Crystal; Space group; Case; experiment; Functional; Remark; Result
VTi₂WO₈; Cmmm; (100)-oriented surface, 9.8 Å film; -; DFT-r2SCAN; not the ground state; valence band maximum below the vacuum level 5.18 eV
TlBeBr₃; C2/m; (001)-oriented surface, 21.7 Å film; -; GAM; -; valence band maximum below the vacuum level 6.42 eV
Rh₃WMg₂; P4/mmm; neutral magnesium vacancy, 24-atom cell; -; optB86b-vdW; -; average DOS within approximately ±0.4 eV of the Fermi level 0.719 states/eV per atom
SnCdAsSb; Cc; (010)-oriented surface, 9.0 Å film; -; DFT-PBEsol; -; surface energy γ 0.47 J/m^2
Sr2MgBi2; Cmc21; (110) surface, 18.8 Å film; -; optB88-vdW; doubtful: it includes the strain energy of another functional's geometry; surface energy γ 0.88 J/m^2
SiTe; Cmc2₁; -; SiTe (amorphous): optical gap = 1.24 eV (mobility edge to mobility edge transition, pump-probe reflectivity); r²SCAN+D3(BJ); -; "calculated widest DOS gap near the Fermi level E_F 0.658 eV; calculated energy gap between occupied and unoccupied states 0.658 eV"
GaAlS3; Cmc21; sheet, 2 layers; -; DFT (LDA); -; hole conductivity effective mass (directional harmonic mean) 1.746 mₑ
Al₂Ag₂Sr; I4/mmm; (100)-oriented surface, 8.7 Å film; -; DFT-PBEsol; -; surface energy γ 1.01 J/m^2
BiSnCu₂Au₂; I4mm; gold-site silver (next to 1 Au, 4 Bi, 4 Cu and 1 Sn), 1 in 10; -; DFT-PBEsol; -; average DOS within approximately ±0.4 eV of the Fermi level 0.343 states/eV per atom
CdYCsBr₆; P312; -; -; DFT-PBEsol; -; volume 39.6 Å3/atom
CsO4Br; I41/amd; (001) surface, 18.5 Å film; -; BLYP; -; valence band maximum below the vacuum level 7.13 eV
Co3Ni3Cu; P63/m; (10-10) surface, 11.3 Å film; -; DFT-HSE06; doubtful: it includes the strain energy of another functional's geometry; surface energy γ 1.69 J/m^2
Al₂GaN₃; C2/m; (100)-oriented surface, 12.3 Å film; Al2GaN3 (alloy, P63mc): band gap = 4.87 eV (film, optical transmittance and reflectance); HSEsol; -; calculated bandgap 3.12 eV
GaTa₅B₂; Fmmm; neutral gallium vacancy, 32-atom cell; -; DFT-PBEsol; -; average DOS within approximately ±0.4 eV of the Fermi level 0.576 states/eV per atom
GeBi₂Se₄; R-3m; -; -; DFT (LDA); without LO-TO splitting; highest Γ-point phonon frequency 189 cm⁻¹
HfMgAs₂; R-3m; (11-20)-oriented surface, 7.6 Å film; -; r²SCAN+D3(BJ); -; surface energy γ 1.30 J/m^2
Cu₂SiSe₃; Imm2; (010)-oriented surface, 11.5 Å film; -; HISS; doubtful: it includes the strain energy of another functional's geometry; surface energy γ 0.25 J/m^2
SrBa₂Ge₆; Immm; (100)-oriented surface, 9.3 Å film; -; GAM; -; average DOS within approximately ±0.2 eV of the Fermi level 0.386 states/eV per atom
In₂Au₂Ni₃; R-3m; (0001)-oriented surface, 6.7 Å film; -; DFT (LDA); -; work function 4.97 eV
tetragonal YSi₂; -; yttrium-site lanthanum, 1 in 10; -; r²SCAN+SOC; -; average DOS within approximately ±0.4 eV of the Fermi level 0.436 states/eV per atom
Hf6NiPd5Ga6; P-6; middle pair; -; DFT-r2SCAN; -; "average DOS within approximately ±0.4 eV of the Fermi level 0.369 states/eV per atom; pair binding energy (negative = bound) -0.019 eV"
Ag₃CaSr; Cmcm; calcium-site hafnium, 1 in 6; -; DFT-r2SCAN; -; substitutional energy 1.63 eV
MoTa₆C₇; C2/m; neutral tantalum vacancy (site 1 of 3), 42-atom cell; -; DFT-HSE06; -; average DOS within approximately ±0.4 eV of the Fermi level 0.230 states/eV per atom
Al₂Co₂Ti; I4/mmm; neutral aluminum antisite on the cobalt site, 25-atom cell; -; DFT-r2SCAN; -; "average outward displacement of the defect's nearest neighbors 0.036 angstrom; largest host-atom relaxation distance 0.076 angstrom"